DFT results

With GW (G₀W₀@PBEsol), we obtain for indium phosphide (InP) a calculated VBM–CBM gap of 1.2 eV. As measured, it has a band gap of 1.35 eV (300 K).
Calculations on scandium aluminate (ScAlO₃) in R3c, No. 161 (+1.6% biaxial strain in the (0001) plane, other dimensions held) with DFT-PBE yield a calculated VBM–CBM gap of 4.7 eV.
Calculations on a sheet of Mo2S3Se with GFN1-xTB (tight binding) yield a calculated VBM–CBM gap of 1.3 eV.
Calculations on ordered InP₀.₂₅As₀.₅Sb₀.₂₅ in Cm, No. 8 with DFT-HSE06 (remark: doubtful: the step to a band edge, which was taken from another method's bands, may not hold here) yield a calculated VBM–CBM gap of 0.0 eV.
Calculations on Pt₃S₂Se₄ in C2/m, No. 12 (-2.4% uniaxial strain along [010], other dimensions held) with rev-vdW-DF2 yield a calculated VBM–CBM gap of 0.0 eV.
Calculations on tetragonal perovskite lead titanate (+2% biaxial strain in the (110) plane) with GW (G₀W₀@PBE) (remark: doubtful: the step to a band edge, which was taken from another method's bands, may not hold here) yield a calculated VBM–CBM gap of 3.9 eV.
With B3LYP, we obtain for indium nitride (InN) a calculated VBM–CBM gap of 1.0 eV. Experiment gives InN (P63mc) a band gap of 0.7 eV (photoluminescence).
Calculations on SnCO₄ in Cc, No. 9 (-1% biaxial strain in the (001) plane) with DFT-PBEsol yield a calculated VBM–CBM gap of 2.3 eV.
Calculations on TiVWGe₆ in P2, No. 3 (+2.4% uniaxial strain along [010]) with DFT-PBE yield a calculated VBM–CBM gap of 0.0 eV.
Calculations on Si4C in Cm (-0.5% biaxial strain in the (0001) plane) with DFT-r2SCAN yield a calculated VBM–CBM gap of 0.0 eV. Measurements on Si0.8C0.2 (alloy, amorphous) find a band gap of 2.0 eV (film, plasma-deposited from SiH4 and C2H4).
Calculations on BaAl2TiO6 in P4/mmm (on the lattice of BaAl2HfO6) with DFT-PBE yield a calculated VBM–CBM gap of 0.4 eV.
Calculations on Al₂BAs₃ in P3m1, No. 156 with HSE06@PBE yield a calculated VBM–CBM gap of 1.1 eV.
Calculations on TiMo₂Al in Fm3̄m, No. 225 (on the lattice of TiRu2Al) with DFT-PBE yield a calculated VBM–CBM gap of 0.0 eV.
Calculations on ZrCrN₂ in P3̄m1, No. 164 (on the lattice of ZrMoN2) with DFT-HSE06 yield a calculated VBM–CBM gap of 0.0 eV.
Calculations on cadmium telluride (CdTe) (+0.5% biaxial strain in the (110) plane) with B3LYP yield a calculated VBM–CBM gap of 1.8 eV. Measurements on unstrained CdTe (F-43m) find a band gap of 1.5 eV (bulk).
With DFT-HSE06, we obtain for InAlN2 in P3m1 a calculated VBM–CBM gap of 2.0 eV. In experiments on Al0.5In0.5N (alloy, wurtzite, P63mc), the optical gap is 2.56 eV (film, sputtered on sapphire, degenerate n-type 10^20-10^21 cm-3, Burstein-Moss shifted).
Calculations on hexagonal lithium zinc antimonide with DFT-PBE yield a calculated VBM–CBM gap of 0.4 eV.
With B3LYP, we obtain for Ca₃GeO in Imma, No. 74 a calculated VBM–CBM gap of 1.0 eV. When it is measured, the band gap is 0.8 eV (powder, diffuse reflectance).
With HSE06@PBE, we obtain for GeSi₅C₆ in P3m1, No. 156 (-4.5% biaxial strain in the (0001) plane, other dimensions held) a calculated VBM–CBM gap of 2.3 eV.
Calculations on Ga₄As₃Bi in Pmm2, No. 25 (at 2 GPa) with DFT-PBEsol yield a calculated VBM–CBM gap of 0.0 eV.
With DFT-PBEsol, we obtain for ScNbC₂ in R3̄m, No. 166 (-0.5% biaxial strain in the (0001) plane) a calculated VBM–CBM gap of 0.0 eV.
Calculations on a sheet of BiAs5Se2Te7 with LAK yield a calculated VBM–CBM gap of 0.6 eV.
With AM05, we obtain for Ti₂PdZn in P4/mmm, No. 123 (-1% biaxial strain in the (001) plane) a calculated VBM–CBM gap of 0.0 eV.
Calculations on zinc-blende Si₀.₅Sn₀.₅ with DFT-HSE06 yield a calculated VBM–CBM gap of 1.0 eV.